1. CaCu3Ti4O12 (space group Im-3), neutral O vacancy, O-rich: PBEsol E_f 2.81 eV
2. Li₅SbO₅ (space group #12): HSE06 cell volume per atom 9.6 Å3/atom [expt.: volume 9.64 Å³/atom (diffraction)]
3. CuBaF₄ (space group #140): r2SCAN weighted surface energy of the Wulff shape 0.54 J/m^2, flatness of the crystal's equilibrium form 1, elongation of the Wulff shape 1.22, ECS sphericity 0.96, 5 nm particle formation energy -2.949 eV per atom
4. Cu₄O₉As₂ (space group #14): r2SCAN calculated minimum vertical gap between the valence and conduction bands 0.97 eV
5. orthorhombic iridium monosilicide: LDA calculated Eg 0.00 eV
6. AlCa₃Sb₃ (space group #62): HSE06 calculated minimum vertical gap between the valence and conduction bands 0.81 eV, calculated Eg^SOC 0.60 eV [expt.: band gap 0.65 eV]
7. Fe₅Ge₂ (space group #166): r2SCAN formation energy per atom 0.01 eV per atom
8. Nb₄La₆Sr₅O₂₄ (space group #15): HSE06 cell volume per atom 14.3 Å3/atom
9. rubidium hexafluoroarsenate(V) (space group #148), (112̄0)-oriented surface: HSE06, as a correction to r²SCAN+rVV10 HSE06-calculated ionization energy (IE) 11.29 eV, hybrid-functional (HSE06) electron affinity at the most stable facet 2.96 eV
10. OsBa₃N₃ (space group #176): r²SCAN+rVV10 cell volume per atom 22.9 Å3/atom
11. Be₂ZnTe₃ (space group #9): r²SCAN, at 300 K with vibrations r2SCAN volume at 300 K including vibrational effects 24.77 Å3/atom
12. eta-carbide Al₂NiTi₃C, helium interstitial: r2SCAN (remark: in a cell of 28 atoms) binding energy for single-He insertion -2.28 eV, relaxation volume of one He interstitial 2.1 Å^3